{"formula": "Sn2Pb5Si", "sg": "P3m1", "xc": "rSCAN", "formation energy [eV/atom]": 0.3}
{"formula": "trigonal BaSrCaMgSi2O8", "sg": "No. 156", "case": "uniaxially strained by +1.5% along [0001]", "xc": "GGA-PBE", "a [angstrom]": 5.513, "c [angstrom]": 7.083, "mass density [g/cm³]": 4.218, "average nearest-neighbor distance ⟨dNN⟩ [angstrom]": 1.861, "shortest Si–neighbor distance in the first coordination shell [angstrom]": 1.617, "first-shell Si bond distance (max.) [angstrom]": 1.658}
{"formula": "ZrSSe", "case": "2D sheet, strained +0.5% along both in-plane axes", "xc": "r²SCAN", "remark": "doubtful", "ionization potential (IP) [eV]": 6.2}
{"formula": "Ga8Se5S3", "sg": "Pm", "xc": "LDA", "calculated minimum direct band gap [eV]": 0.956}
{"formula": "Sc2InN3", "sg": "P-3m1", "xc": "GW (G0W0 from PBE)", "calculated Eg [eV]": 2.0}
{"formula": "orthorhombic MnCoB2", "sg": "No. 38", "xc": "PET-OMat-S (machine-learned potential)", "formation energy [eV/atom]": -0.4}
{"formula": "monoclinic ordered Sc0.875In0.125N", "sg": "No. 10", "xc": "HSEsol", "calculated minimum direct band gap [eV]": 1.356}
{"formula": "rhombohedral Ca2N", "sg": "No. 166", "xc": "LAK", "volume per atom [Å^3/atom]": 24, "expt.": "volume = 24.02 Å³/atom (298 K, diffraction)"}
{"formula": "Cs5Sr2As3", "sg": "I4/mmm", "case": "+0.75% biaxial strain in the (100) plane", "xc": "WC", "energy difference ΔE with respect to the unstrained lattice [meV/atom]": 0.383, "average of the two in-plane principal stresses (tension taken as positive) [GPa]": 0.200}
{"formula": "W2Ti2STe7", "case": "2D sheet", "xc": "rev-vdW-DF2", "density of electronic states g(E) within roughly 0.2 eV on either side of the Fermi level [states/eV per atom]": 0.608}
{"formula": "monoclinic RuNiGeSi", "sg": "No. 6", "case": "-1% isotropic strain within the (001) plane", "xc": "GGA-PBEsol", "remark": "doubtful", "density of electronic states g(E) within roughly 0.2 eV on either side of the Fermi level [states/eV per atom]": 0.282}
{"formula": "InGaAl2O6", "sg": "R3", "case": "-3% biaxial strain in the (10-10) plane, other dimensions held", "xc": "GGA-PBE", "energy difference ΔE with respect to the unstrained lattice [meV/atom]": 28.05, "average of the two in-plane principal stresses (tension taken as positive) [GPa]": -15.28}
{"formula": "rhombohedral In3Al2NP4", "sg": "No. 160", "xc": "GFN1-xTB (tight binding)", "polycrystalline shear modulus in the Voigt-Reuss-Hill approximation [GPa]": 26.68, "E_VRH [GPa]": 70.93, "stiffness matrix element C11 [GPa]": 111.9, "stiffness matrix element C12 [GPa]": 52.23, "stiffness matrix element C13 [GPa]": 44.28, "stiffness matrix element C33 [GPa]": 118.8}
{"formula": "hexagonal LiCdB2", "sg": "No. 187", "case": "under 6 GPa pressure", "xc": "GGA-PBEsol", "density of electronic states g(E) within roughly 0.2 eV on either side of the Fermi level [states/eV per atom]": 0.210, "Fermi-surface average of vF [10⁵ m/s]": 8.945}
{"formula": "rhombohedral LiInPI", "sg": "No. 160", "xc": "PBE+D3(BJ)", "remark": "doubtful", "hole effective mass mh* harmonically averaged over directions [mₑ]": 0.383}
{"formula": "rhombohedral SnMgSTe", "sg": "No. 160", "case": "-1.5% isotropic strain within the (0001) plane", "xc": "rev-vdW-DF2", "energy difference ΔE with respect to the unstrained lattice [meV/atom]": 3.157, "average of the two in-plane principal stresses (tension taken as positive) [GPa]": -1.318}